Fe (Fm-3m) by SevenNet-l3i5 (machine-learned potential) -> cell volume per atom 10.7 A^3/atom [expt.: Fe (Im-3m): volume = 11.73 Å³/atom (diffraction)]
Mg2ZnO3 (P-3m1) by revPBE+U+D4 -> cell volume per atom 11.3 A^3/atom
ordered Hf0.5Zr0.5S2 (P-3m1) by MACE-MPA-0+D3(BJ) (machine-learned potential) -> cell volume per atom 21.8 A^3/atom
CdTiAs2 (R3m) by DFT-PBEsol (remark: doubtful) -> cell volume per atom 25.0 A^3/atom
PbMgSSe (P3m1) by DFT-PBEsol -> cell volume per atom 30.0 A^3/atom
hexagonal K3Sb by DFT-r2SCAN -> cell volume per atom 43.0 A^3/atom [expt.: volume = 42.02 Å³/atom (diffraction)]
MnFePt3Ni3 (P-4m2) by DFT-PBE -> cell volume per atom 13.3 A^3/atom
SnO2 (Cc) by PET-MAD-S 1.6 (machine-learned potential) -> cell volume per atom 21.7 A^3/atom [expt.: SnO2 (P42/mnm): volume = 11.91 Å³/atom (diffraction)]
CaHfPd4P4 (C2/m) by MACE-MPA-0 (machine-learned potential) -> cell volume per atom 16.3 A^3/atom
ordered ZnS0.8Se0.2 (R3m) by DFT-PBEsol -> cell volume per atom 19.8 A^3/atom
BaSrTi2O6 (Amm2), -1.5% uniaxial strain along [001] by DFT-PBEsol -> cell volume per atom 12.2 A^3/atom
InAuPdSb (F-43m) by PET-OMat-S (machine-learned potential) -> cell volume per atom 20.9 A^3/atom
Cs2AgBiBr6 (Fm-3m) by DFT-PBE -> cell volume per atom 37.8 A^3/atom
Sr2SnTiO6 (Amm2) by DFT (LDA) -> cell volume per atom 12.4 A^3/atom
KTlTeCl6 (P42/mmc) by DFT (LDA) -> cell volume per atom 25.9 A^3/atom
HgSiN2 (P3m1), +2.4% biaxial strain in the (11-20) plane by MACE-MPA-0 (machine-learned potential) -> cell volume per atom 12.8 A^3/atom
RbOs2O6 (Fd-3m), biaxially strained by -0.75% in the (001) plane by MACE-MPA-0 (machine-learned potential) -> cell volume per atom 14.8 A^3/atom [expt.: unstrained RbOs2O6 (Fd-3m): volume = 14.34 Å³/atom (2 K, diffraction)]
ordered Cd0.5Hg0.5Se (R3m), biaxially strained by -1% in the (0001) plane by PET-OMAD-S (machine-learned potential) -> cell volume per atom 28.2 A^3/atom
TiPtSe2Te2 (P3m1), biaxially strained by -0.75% in the (0001) plane by PBE+D3(BJ) -> cell volume per atom 22.7 A^3/atom
PbAlS2F (P4/mmm) by rSCAN -> cell volume per atom 17.5 A^3/atom
SnPtS2Se2 (P3m1), uniaxially strained by -1.2% along [1-100] by PBE+D3(BJ) -> cell volume per atom 21.8 A^3/atom
B1 LuS by optB88-vdW -> cell volume per atom 19.3 A^3/atom [expt.: volume = 19.21 Å³/atom (diffraction)]
Si2CO6 (C222) by MACE-MPA-0+D3(BJ) (machine-learned potential) -> cell volume per atom 11.7 A^3/atom
Al2B4N5P (Cm), +1.6% biaxial strain in the (001) plane by rev-vdW-DF2 -> cell volume per atom 11.6 A^3/atom
ZrMo3N4 (P-3m1) by r2SCAN+rVV10 -> cell volume per atom 10.4 A^3/atom
2H-Ag by PET-OMat-S (machine-learned potential) -> cell volume per atom 17.9 A^3/atom [expt.: volume = 17.81 Å³/atom (diffraction)]
NbC (P63/mmc) by DFT-PBEsol -> cell volume per atom 11.0 A^3/atom [expt.: NbC (Fm-3m): volume = 11.16 Å³/atom (diffraction)]
ordered Ga0.75Al0.25P (Amm2) by SevenNet-l3i5 (machine-learned potential) -> cell volume per atom 20.8 A^3/atom
ordered Sn0.5Ge0.1Si0.4 (Imm2) by DFT-PBE -> cell volume per atom 28.6 A^3/atom
lonsdaleite (C) (P63/mmc), -1.5% biaxial strain in the (10-10) plane by PET-OMat-S (machine-learned potential) -> cell volume per atom 5.6 A^3/atom [expt.: unstrained C (P63/mmc): volume = 5.66 Å³/atom (diffraction)]
AgCuAl6 (P4/mmm), biaxially strained by +0.8% in the (001) plane by EAM (force field) -> cell volume per atom 16.2 A^3/atom
HfZr2TiN4 (Imm2), biaxially strained by -0.75% in the (001) plane by PET-MAD-S 1.6 (machine-learned potential) -> cell volume per atom 11.2 A^3/atom